[SevenNet-0 (machine-learned potential)] NaAgS (Pnma): lowest optical-branch frequency at the BZ center (negative for an imaginary mode) = 28.33 cm⁻¹
[r2SCAN+rVV10] wurtzite InAs (P63mc): cell volume per atom = 28.2 Å³ per atom [measured: InAs (F-43m): volume = 27.79 Å³/atom (diffraction)]
[DFT (PBE)] SnCSi6 (P-42m): formation enthalpy = 0.31 eV atom⁻¹
[DFT (PBEsol)] tin(IV) oxide (SnO2) (P2_1): cell volume per atom = 21.7 Å³ per atom [measured: SnO2 (P42/mnm): volume = 11.92 Å³/atom (diffraction)]
[DFT (PBEsol)] PdSn (Pnma), +1% biaxial strain in the (010) plane: density of states within about 0.2 eV of the Fermi energy = 0.241 states/eV per atom, strain-induced change in total energy = 0.886 meV/atom, mean in-plane normal stress in the tension-positive convention = 0.553 GPa
[DFT (PBE)] rutile-type ruthenia: cell volume per atom = 10.6 Å³ per atom [measured: volume = 10.45 Å³/atom (diffraction)]
[SCAN] ordered HfTa0.5Nb0.5C2 (P2/m): density of states within about 0.4 eV of the Fermi energy = 0.280 states/eV per atom
[DFT (PBEsol)] wurtzite lithium chloride: ρ_calc = 1.749 g/cc, average nearest-neighbor distance = 2.355 Å, lattice parameter a = 3.881 Å, lattice parameter c = 6.168 Å, average Li-site bond length (4 nearest neighbors) = 2.356 Å [measured: LiCl (P63mc): a = 3.852, c = 6.118 Å (film, 223 K, powder X-ray diffraction); LiCl (phase not stated): density = 2.1277 g/cm³ (80 K)]